Calculated properties

Formula; Space group; Case; Functional; Mean atomic volume [Å³/atom]; observed
Si; -; -; SCC-DFTB (tight binding); 20; volume = 20.02 Å³/atom (298 K, diffraction)
cubic Ag2O; Pn-3m; -; GGA-PBEsol; 17; volume = 17.50 Å³/atom (diffraction)
Zr; Fm-3m; -; MEAM (force field); 23; Zr (Im-3m): volume = 23.72 Å³/atom (diffraction)
ScAlN2; R-3m; -2.4% biaxial strain in the (0001) plane; SevenNet-l3i5 (machine-learned potential); 10; -
AlB2-type TaB2; P6/mmm; -; GGA-PBE; 9; volume = 8.98 Å³/atom (diffraction)
B2 GaRh; -; -; GGA-PBEsol; 13; volume = 13.55 Å³/atom (diffraction)
MoTaN; P3m1; -; r²SCAN; 13; MoTaN (P4/nmm): volume = 12.34 Å³/atom (diffraction)
ordered W0.25Mo0.75; P4/mmm; -; MACE-MPA-0 (machine-learned potential); 16; -
GaTlSe2; I4/mcm; -; PET-OMAD-S (machine-learned potential); 25; volume = 26.01 Å³/atom (diffraction)
zinc-blende CdTe; F-43m; +1.5% uniaxial strain along [001]; PET-OMat-S (machine-learned potential); 36; unstrained CdTe (F-43m): volume = 34.01 Å³/atom (diffraction)
L12 Au3Li; -; -; SCAN; 16; volume = 15.68 Å³/atom (diffraction)
ZnGeN2; R-3m; under biaxial strain of +1% in the (0001) plane; GGA-PBEsol; 10; unstrained ZnGeN2 (Pna21): volume = 11.40 Å³/atom (diffraction)